formula, space group, method, result, lab value
hcp Mg, -, PBE0, lattice constant a 3.197 Å; lattice constant c 5.130 Å, "a = 3.209, c = 5.21 Å (298 K)"
GdAgGe, P-62m, BLYP, lattice constant a 7.423 Å; lattice constant c 4.311 Å, "a = 7.17, c = 4.241 Å (hexagonal ZrNiAl-type, single crystal, 300 K, powder XRD)"
Th2S3, Pnma, r²SCAN, lattice constant a 10.877 Å; lattice constant b 3.932 Å; lattice constant c 10.982 Å, "a = 10.99, b = 3.96, c = 10.85 Å (diffraction, on the paper's own axes)"
SrB6, Pm-3m, vdW-DF2, lattice constant a 4.218 Å, a = 4.193 Å
pyrite-type RhSe2, -, GGA-PBE, lattice constant a 6.085 Å, "a = 6.002 Å (pyrite, 66.7 at.% Se, X-ray powder diffraction)"
1T-CrTe2, P-3m1, optB86b-vdW, lattice constant a 3.800 Å; lattice constant c 6.069 Å, "a = 3.782, c = 6.02 Å (single crystal, 120 K, single-crystal X-ray diffraction)"
AuIn2, Fm-3m, HSEsol, lattice constant a 6.499 Å, a = 6.51 Å (CaF2 type)
gadolinium orthoferrite (GdFeO3), -, vdW-DF2, lattice constant a 6.187 Å; lattice constant b 7.472 Å; lattice constant c 5.396 Å, "a = 5.609, b = 7.669, c = 5.349 Å (diffraction, on the paper's own axes)"
BeAl6O10, P21/c, rev-vdW-DF2, lattice constant a 8.976 Å; lattice constant b 13.906 Å; lattice constant c 9.610 Å; cell angle β 90.02 degrees, -
Ca(OH)2, P-3m1, BEEF-vdW, lattice constant a 3.652 Å; lattice constant c 5.254 Å, "a = 3.593 Å (portlandite, cadmium iodide type)"
rock-salt SrO, Fm-3m, r²SCAN, lattice constant a 5.159 Å, "a = 5.16 Å (powder, X-ray diffraction)"
BaLa2In2Se7, Pbam, optB86b-vdW, lattice constant a 12.119 Å; lattice constant b 12.923 Å; lattice constant c 4.206 Å, -
delafossite CuInO2, R-3m, r²SCAN0, lattice constant a 3.283 Å; lattice constant c 17.264 Å, "a = 3.292, c = 17.388 Å (delafossite)"
NaYTe4O10, P42/nbc, BLYP, lattice constant a 9.227 Å; lattice constant c 13.947 Å, "a = 8.934, c = 13.485 Å (298 K, diffraction)"
chalcopyrite ZnGeAs2, I-42d, optB88-vdW, lattice constant a 5.737 Å; lattice constant c 11.343 Å, "a = 5.672, c = 11.153 Å (chalcopyrite, 298 K)"
BaAl4Se7, Pc, vdW-DF2, lattice constant a 7.883 Å; lattice constant b 6.753 Å; lattice constant c 15.220 Å; cell angle β 121.02 degrees, -